Calculated properties

ordered Au2Sn0.5Si0.5Bi2 (space group No. 6), -0.75% equibiaxial strain in (001) by PET-MAD-S 1.6 (machine-learned potential) => mean atomic volume 26 A^3/atom
InScS2 (space group No. 160) by PET-OMAD-S (machine-learned potential) => mean atomic volume 22 A^3/atom
Zn2CuNiPd2Ti2 (space group No. 115) by PET-OMat-S (machine-learned potential) => mean atomic volume 14 A^3/atom
TiAu3 (space group P4/mmm) by HSE06 (remark: doubtful: it includes the strain energy of another functional's geometry) => ΔH_f -0.2 eV/atom
HfTi2Ru3Al6 (space group Imm2) by HSE06 => theoretical electronic band gap 0.7 eV
GaRbGeBr6 (space group No. 149), using the RbScGeBr6 cell parameters by PBEsol => orientationally averaged electronic relative permittivity ε_r,∞ 3.693, static refractive index n(0) averaged over directions 1.922
Lu2PbF2 (space group R-3m) by r2SCAN+rVV10 => D(E) averaged from about 0.2 eV below to about 0.2 eV above E_F 0.416 states/eV per atom
IrLiS2 (space group No. 164) by GAM => mean atomic volume 16 A^3/atom
β-tungsten monoboride, under uniaxial strain of +1% in the [001] direction by PBEsol => mean atomic volume 10 A^3/atom [experimental value: unstrained WB (I41/amd): volume 10.27 Å³/atom (diffraction)]
Au2AsPO8 (space group No. 5), under uniaxial strain of +2.4% in the [010] direction by r²SCAN (remark: without LO-TO splitting) => highest Γ-point phonon frequency 1034 cm^-1
LaAt3 (space group No. 63) by mTASK => theoretical electronic band gap 2.7 eV
CaRbH2F (space group No. 123) by PET-MAD-S 1.6 (machine-learned potential) => mean atomic volume 18 A^3/atom
B2 CoTi (space group No. 221), +2% equibiaxial strain in (110) by r²SCAN => D(E) averaged from about 0.2 eV below to about 0.2 eV above E_F 0.593 states/eV per atom, Fermi velocity averaged over the Fermi surface 4.121 10⁵ m/s, spin polarization near the Fermi level 65.57 %, largest local magnetic moment (spin contribution) 1.428 μ_B, strain energy per atom 9.881 meV per atom, average in-plane stress (σ_xx + σ_yy)/2 (tensile > 0) 5.645 GPa
CaGe2Zn2 (space group No. 139) by HSE12 => theoretical electronic band gap 0.0 eV
AlCd2AuSe4 (space group No. 121) by PBEsol (remark: without LO-TO splitting) => highest Γ-point phonon frequency 336 cm^-1
AlCoNiTi (space group No. 216) by SCAN (remark: doubtful: a missing or small moment may come from starting with too little spin, or none) => D(E) averaged from about 0.2 eV below to about 0.2 eV above E_F 0.854 states/eV per atom, Fermi velocity averaged over the Fermi surface 2.864 10⁵ m/s
Sc2N (space group No. 186) by PET-MAD-S 1.6 (machine-learned potential) => ΔH_f -1.4 eV/atom
beryllia (space group No. 223), 15 GPa by PET-OMat-S (machine-learned potential) => mean atomic volume 8 A^3/atom [experimental value: BeO (P63mc) at ambient pressure: volume 6.90 Å³/atom (diffraction)]
GaScTe3 (space group No. 36) by optB88-vdW (remark: doubtful: the gap is so narrow that the bands may be inverted) => electron band mass 0.34 m0
Co3Si (space group No. 194), uniaxial ε_[0001] = +2.4%, ε_⊥ = 0 by HISS (remark: without LO-TO splitting) => highest Γ-point phonon frequency 371 cm^-1
MgAgAs-type NiLuSb by PBEsol => theoretical electronic band gap 0.2 eV
GaCuSrBa (space group No. 160) by r²SCAN (remark: doubtful) => phonon resistivity ρ_ph perpendicular to c at T = 300 K 68.35 uOhm cm, c-axis ρ_e-ph at 300 K 297.8 uOhm cm, e-ph coupling constant 0.267, mean free path l_e of conduction electrons at 300 K 6.208 nm
Ca5SrTe6 (space group No. 12) by optB86b-vdW => mean atomic volume 33 A^3/atom
ZnCsI3 (space group No. 36) by PBEsol => theoretical electronic band gap 3.0 eV